DFT results

Calculations on pyrochlore O7Sc2Si2 (Fd-3m) (under 4 GPa) with PET-OMAD-S+D3(BJ) (machine-learned potential) (remark: without LO-TO splitting) yield a top optical phonon of 885 cm-1. Experiment gives unstrained SZn (F-43m) a highest zone-centre phonon of 277 cm⁻¹ (Raman scattering at room temperature). With Stillinger-Weber (force field), we obtain for 8H-SZn ((10-10) in-plane biaxial strain of -3.6%) (remark: without LO-TO splitting) a top optical phonon of 484 cm-1. With HSE, we obtain for rhombohedral BaRh2Sn (R-3m) (uniaxial [0001] strain of -0.75%) (remark: without LO-TO splitting) a top optical phonon of 206 cm-1. With HISS, we obtain for rhombohedral Cd3HgS2Se2 (R3m) (remark: without LO-TO splitting) a top optical phonon of 295 cm-1.